Computed values

* ordered Ga$_{0.5}$Al$_{0.5}$N [Cm], +1.5% (100) biaxial strain: DFT-r2SCAN lattice constant a 11.52 Å, lattice constant b 3.194 Å, lattice constant c 5.527 Å, density 4.642 g/cm³, mean distance to the nearest neighbour 1.918 Å, shortest distance from Al to its first shell of neighbours 1.900 Å
* hexagonal Rb2KAs [P63/mmc, No. 194]: DFT-HSE06 lattice constant a 5.906 Å, lattice constant c 10.89 Å, density 2.875 g/cm³, mean distance to the nearest neighbour 3.515 Å, shortest distance from Rb to its first shell of neighbours 3.619 Å, longest distance from Rb to its first shell of neighbours 3.869 Å
* Ni$_2$Pd$_2$TiHf$_2$P$_4$ [Pm], 8 GPa: DFT-r2SCAN lattice constant a 6.161 Å, lattice constant b 3.649 Å, lattice constant c 7.037 Å, density 9.016 g/cm³, mean distance to the nearest neighbour 2.340 Å, mean distance from the P site to its first shell of neighbours 2.468 Å
* UKCsBr$_6$ [F$\bar{4}$3m], +1% (111) biaxial strain: DFT-PBEsol lattice constant a 10.93 Å, density 4.525 g/cm³, mean distance to the nearest neighbour 2.989 Å, shortest distance from K to its first shell of neighbours 3.835 Å, longest distance from K to its first shell of neighbours 3.886 Å, strain normal to the (111) plane -0.674 %
* NiCoMn$_5$ [R3m], +2% (0001) biaxial strain: DFT-r2SCAN lattice constant a 2.493 Å, lattice constant c 41.57 Å, density 8.737 g/cm³, mean distance to the nearest neighbour 2.424 Å, shortest distance from Co to its first shell of neighbours 2.404 Å, longest distance from Co to its first shell of neighbours 2.493 Å
* AlZn$_7$Na$_2$ [P$\bar{4}$m2]: DFT-PBEsol (remark: doubtful: the k-mesh, or the interpolation on it, may be too coarse) lattice constant a 3.896 Å, lattice constant c 11.84 Å
* zinc sulfide (ZnS) [P6$_3$mc]: DFT-r2SCAN lattice constant a 3.810 Å, lattice constant c 49.77 Å, density 4.138 g/cm³, mean distance to the nearest neighbour 2.333 Å, shortest distance from Zn to its first shell of neighbours 2.332 Å, longest distance from Zn to its first shell of neighbours 2.338 Å; vs experiment: a = 3.82, c = 50.08 Å (16-layer polytype, diffraction); ZnS (phase not stated): density = 4.05 g/cm³
* ReMoTiS$_6$ [P3m1], 1 GPa: r2SCAN+rVV10 lattice constant a 3.238 Å, lattice constant c 17.62 Å, density 5.422 g/cm³, mean distance to the nearest neighbour 2.400 Å, shortest distance from Ti to its first shell of neighbours 2.397 Å, longest distance from Ti to its first shell of neighbours 2.414 Å
* Na4C4P3N [Fmm2], Fmm2 order: DFT-HSE06 lattice constant a 8.750 Å, lattice constant b 10.76 Å, lattice constant c 11.48 Å, density 1.517 g/cm³, mean distance to the nearest neighbour 1.831 Å
* Sb$_2$AsS$_2$ [C2/m], +1.5% (001) biaxial strain: HSE06+D3 lattice constant a 10.96 Å, lattice constant b 3.991 Å, lattice constant c 12.40 Å, density 5.178 g/cm³, mean distance to the nearest neighbour 2.450 Å, shortest distance from S to its first shell of neighbours 2.424 Å; vs experiment: unstrained Sb2AsS2 (pääkkönenite, C2/m): density = 5.21 g/cm³ (calculated from X-ray cell)
* NiZr$_3$Ge$_2$Si$_2$ [Pmm2], 5 GPa: DFT-r2SCAN lattice constant a 3.779 Å, lattice constant b 6.988 Å, lattice constant c 5.016 Å, density 6.691 g/cm³, mean distance to the nearest neighbour 2.535 Å, shortest distance from Ni to its first shell of neighbours 2.376 Å
* CrMn3Ni2 [Amm2], +1.6% biaxial strain in the (001) plane: DFT-r2SCAN lattice constant a 4.092 Å, lattice constant b 2.454 Å, lattice constant c 12.80 Å, density 8.632 g/cm³, mean distance to the nearest neighbour 2.435 Å, shortest distance from Mn to its first shell of neighbours 2.407 Å
* PbGeSi [P$\bar{3}$m1], -1.2% (0001) biaxial strain: DFT-r2SCAN lattice constant a 3.745 Å, lattice constant c 13.30 Å, density 6.329 g/cm³, mean distance to the nearest neighbour 2.502 Å, shortest distance from Pb to its first shell of neighbours 2.800 Å, longest distance from Pb to its first shell of neighbours 2.800 Å
* AuNi$_6$Pt [P4/mmm], -1.5% (001) biaxial strain: DFT-PBEsol lattice constant a 3.566 Å, lattice constant c 7.364 Å, density 13.20 g/cm³, mean distance to the nearest neighbour 2.522 Å, shortest distance from Ni to its first shell of neighbours 2.522 Å, longest distance from Ni to its first shell of neighbours 2.591 Å
* NiHfGe$_2$ [Pmn2$_1$], +1.5% (100) biaxial strain: DFT-r2SCAN lattice constant a 3.841 Å, lattice constant b 6.160 Å, lattice constant c 5.520 Å, density 9.724 g/cm³, mean distance to the nearest neighbour 2.466 Å, shortest distance from Ge to its first shell of neighbours 2.371 Å
* Zn$_5$RuSc [P4/mmm], +2.4% (001) biaxial strain: DFT-r2SCAN lattice constant a 4.443 Å, lattice constant c 5.961 Å, density 6.673 g/cm³, mean distance to the nearest neighbour 2.601 Å, shortest distance from Sc to its first shell of neighbours 2.814 Å, strain normal to the (001) plane -3.407 %